1. thallium gallium titanium sulfide TlGaTi$_2$S$_6$ (space group No. 25): RPBE (remark: doubtful: it includes the strain energy of another functional's geometry) E$_f$ -0.7 eV per atom
2. Mg3ZnSe4 (space group Cmmm): PBE+D3 conduction-band effective mass 0.24 m0
3. B2 NbRu: RPBE mean density of states in a window of roughly ±0.2 eV centred on E$_F$ 1.657 states/eV per atom, average Fermi velocity 3.077 10⁵ m/s
4. LiAgZn2 (space group Fm-3m): MACE-MPA-0 (machine-learned potential) E$_f$ -0.2 eV per atom
5. fcc Cu: PBEsol bulk modulus K 165 GPa [experiment: bulk modulus 140 GPa (cold-drawn)]
6. CdZnS2 (space group R3m): HSE06@PBE theoretical band-gap energy 2.4 eV
7. B2 RuSc (space group Pm-3m): PET-OMAD-S (machine-learned potential) E$_f$ -0.5 eV per atom [experiment: formation enthalpy -89 kJ/mol (give or take 0.023, by direct synthesis calorimetry)]
8. AsFH$_4$ (space group No. 186): r2SCAN+D4 V/N 26 Å3/atom
9. tantalum niobium nitride Ta$_5$NbN$_6$ (space group No. 8), pressurized to 20 GPa: r2SCAN mean density of states in a window of roughly ±0.4 eV centred on E$_F$ 0.091 states/eV per atom
10. Al2O3 (space group R3m), +0.8% uniaxial strain along [0001]: PET-MAD-S 1.6+D3(BJ) (machine-learned potential) strain energy 0.669 meV per atom, stress along the uniaxial loading direction (positive for tension) 3.062 GPa
11. quadruple perovskite CaCu$_3$O$_{12}$Ti$_4$, -1.5% biaxial strain parallel to (111): PBEsol mean density of states in a window of roughly ±0.4 eV centred on E$_F$ 0.168 states/eV per atom, spin polarisation in the vicinity of the Fermi level 2.90 %, maximum local spin moment 0.533 μ_B, strain energy 5.675 meV per atom, mean in-plane normal stress in the tension-positive convention -5.869 GPa [experiment: CaCu3O12Ti4 (Im-3): ordered moment 0.796 μB (for Cu, at 2 K, by neutron diffraction, on a single crystal)]
12. intermetallic AuNiSn$_2$ (space group No. 156): PBEsol mean density of states in a window of roughly ±0.4 eV centred on E$_F$ 0.406 states/eV per atom
13. Na3LiZn2S4 (space group Imm2), +2.4% uniaxial strain along [100], other dimensions held: PBEsol strain energy 2.718 meV per atom, stress along the uniaxial loading direction (positive for tension) 1.922 GPa
14. CoPdNi2Si8 (space group Cm), -0.8% biaxial strain in the (010) plane: MACE-MPA-0 (machine-learned potential) strain energy 1.168 meV per atom, mean in-plane normal stress in the tension-positive convention -1.671 GPa
15. PbGeO3 (space group Pm-3m), +2% uniaxial strain along [001], other dimensions held: PBEsol strain energy 3.590 meV per atom
16. Ti2CN (space group P3m1), +2.4% uniaxial strain along [0001]: SCAN mean density of states in a window of roughly ±0.4 eV centred on E$_F$ 0.306 states/eV per atom